Calculated properties

At the PET-OMat-S (machine-learned potential) level, Mn$_{2}$CoGe (space group F$\bar{4}$3m, no. 216) shows a shear modulus (Hill average) of 90.43 GPa, a Young's modulus (Hill average) of 239.5 GPa, an elastic constant C11 of 302.6 GPa, an elastic constant C12 of 189.8 GPa, an elastic constant C44 of 124.1 GPa and a Poisson's ratio (Hill average) of 0.324.
At the HISS level, Zr$_{2}$Fe$_{8}$SiGe$_{3}$ (space group Amm2, no. 38) (ferromagnetic configuration) shows a volume of 15 Å³ per atom.
At the GGA-PBEsol level, CrV$_{2}$MoO$_{6}$ (space group R3, no. 146) ((0001) biaxial strain, ε = -1.6%) shows a volume of 9 Å³ per atom.
According to HSE, Cu$_{2}$GeSe$_{3}$ (space group Cmc2$_{1}$, no. 36) has a formation energy of -0.4 eV per atom. Measurements on Cu2GeSe3 (Cc) find a formation enthalpy of -170 kJ/mol (at 298 K, by electromotive force measurements).